DFT results

[DFT-PBEsol] thortveitite-type In2Ge2O7 [C2/m], (110) surface, film thickness 15.9 Å: computed smallest direct gap = 1.442 eV; vs observed: bulk In2Ge2O7 (C2/m): band gap = 4.43 eV
[DFT-PBE] GaAl2Sb3 [Cm], (010) surface, 13.0 Å film: computed smallest direct gap = 0.967 eV
[DFT-PBEsol] SnGeTe2 [R3m], (11-20) surface, film thickness 10.7 Å: computed smallest direct gap = 0.519 eV
[HSE06@PBE] MgTa2O6 [P42/mnm], (001) surface, film thickness 18.4 Å: computed smallest direct gap = 4.706 eV; vs observed: bulk MgTa2O6 (P42/mnm): band gap = 4.28 eV (absorption edge in optical transmission)
[DFT-HSE06] HfTiO4 [I41md], (110) surface, film thickness 9.4 Å: computed smallest direct gap = 4.636 eV
[HSE06@PBE] rocksalt LiI, (001) surface, film thickness 11.8 Å: computed smallest direct gap = 5.256 eV; vs observed: bulk LiI (Fm-3m): band gap = 5.9 eV
[PBE0@PBE] MoWTe4 [C2/m]: computed smallest direct gap = 2.014 eV
[PBE0@PBE] pyrite-type ZnSe2: computed smallest direct gap = 2.505 eV
[HSE06@PBE] Rb2SnF6 [P-3m1]: computed smallest direct gap = 7.613 eV
[HSEsol] wurtzite InN, (10-10) surface, film thickness 6.1 Å: computed smallest direct gap = 1.359 eV; vs observed: bulk InN (P63mc): band gap = 0.7 eV (approximate)
[DFT-HSE06] Rb2CaH4, (001) surface slab, thickness ~15 Å, Br replacing the outermost H atoms: computed smallest direct gap = 5.023 eV
[HSE03] Al2TeSe [R3m], 2D sheet, 3-layer-thick film: computed smallest direct gap = 2.144 eV